Calculated properties

Q: What does HSE06@PBE give for HfO8SiZr2 (C2/m) (-3% strain along [100], no Poisson relaxation)?
A: The calculated energy gap is 4.51 eV.

Q: What does PBEsol give for SeTeV (P-6m2) (cell parameters taken from MoSeTe)?
A: The calculated energy gap is 0.00 eV.

Q: What does PBE give for wurtzite GaP (P63mc) (-1% uniaxial strain along [11-20])?
A: The calculated energy gap is 1.40 eV.
Experiment gives GaP (P63mc) a band gap of 2.19 eV (nanostructure, film, 10 K, photoluminescence excitation).

Task: estimate the HSE06@PBE result for a nanosheet of GeInSbTe4.
Answer: calculated energy gap 0.44 eV